First-principles data

formula & space group & system & functional & calculated lowest direct bandgap [eV] & experiment \\
\hline
Ga3AlN4 & P3m1 & +2.4% biaxial strain in the (0001) plane, other dimensions held & vdW-DF3-opt2 & 1.894 & Ga3AlN4 (alloy, P63mc): band gap 3.95 eV (film, 106 nm, 300 K, spectroscopic ellipsometry) \\
Ag2GaInS4 & I-4 & - & PBEsol0 & 2.385 & - \\